First-principles data

PET-OMat-S (machine-learned potential) gives CoCu3Al5 (I-4m2) a bulk modulus of 98 GPa.
DFT-HSE06 gives orthorhombic perovskite BiInO3 (Pna2_1) an atomic volume of 14 Å³/atom. In the lab, it shows a volume of 13.99 Å³/atom (diffraction).
DFT-r2SCAN predicts that Ru4Co4Si3Ge (Pm) has a formation energy from the elements of -0.3 eV/atom.
DFT-r2SCAN gives an I-for-Se substitution in W3Se2Te4 (P-6m2) (sublattice concentration 1/8) (remark: doubtful) a net μ_spin per cell of 0.125 μ_B and a maximum spin magnetic moment on a single atom of 0.039 μ_B.
r²SCAN+D3(BJ) predicts that a neutral vacancy on the Se sublattice (3-fold site) in Sb4Se3 (R-3m) (supercell size: 28 atoms) has an average outward displacement of the defect's nearest neighbors of -0.142 Å and a greatest distance moved by any host atom of 0.160 Å.
r²SCAN50 gives a neutral Mo antisite on the Te site (site 1 of 3) in ordered MoS1.25Te0.75 (Pm) (supercell size: 24 atoms) a net μ_spin per cell of 2 μ_B.
PET-OMat-S (machine-learned potential) predicts that the (11-20) surface plane of Hf3N4 (R-3m) (d_slab = 8.5 Å) has an E_surf of 2.0 J/m^2.
optB88-vdW predicts that a (111) film of SrTl3 (slab thickness of about 8 Å) has a calculated band-gap energy of 0.0 eV.
DFT-HSE06 gives a Sr-for-K substitution in cubic K2MnF6 (sublattice concentration 1/8) (remark: doubtful: it includes the strain energy of another functional's geometry) an energy of substitution of -2.3 eV.
TM gives Ta8V8Fe5Co3 (P422) (remark: doubtful: it includes the strain energy of another functional's geometry) a formation energy from the elements of 0.0 eV/atom.
DFT-r2SCAN gives a neutral Si interstitial in ordered Ge0.6Si0.4 (I-4m2) (supercell size: 30 atoms) a calculated largest energy gap near the Fermi level of 0.219 eV and a calculated energy separation between the highest filled and lowest empty states of 0.000 eV. In experiments on Ge0.6Si0.4 (alloy, amorphous), the optical gap is 1.41 eV (film, hydrogenated alloy).
DFT-PBEsol gives IrCo2Cu2Al5 (C2/m) a bulk modulus of 160 GPa.
MACE-MPA-0 (machine-learned potential) predicts that CuNi3Al6 (Amm2) has a highest Γ-point phonon frequency of the simulation cell of 376.1 1/cm.
DFT-HSE06 predicts that MgCd3Zn2Te3Se3 (Cm) has a crystal density of 5.195 g cm⁻³, an average nearest-neighbor distance of 2.595 Å, an a of 16.25 Å, a b of 4.366 Å, a length of lattice vector c of 10.40 Å and a lattice angle β of the conventional cell of 105.6 °.
DFT-HSE06 predicts that an Ag-for-Au substitution in AuGeAs2 (I-42d) (sublattice concentration 1/8) has an energy of substitution of 0.2 eV.
rev-vdW-DF2 predicts that a (001) film of Se (around 11 angstroms thick, outermost selenium swapped out for tellurium) (remark: doubtful: the cells may differ in a second way, such as a distortion that only some of them made, so their differences needn't come from the stated change) has a DOS near E_F (about ±0.2 eV) of 0.383 states/eV per atom.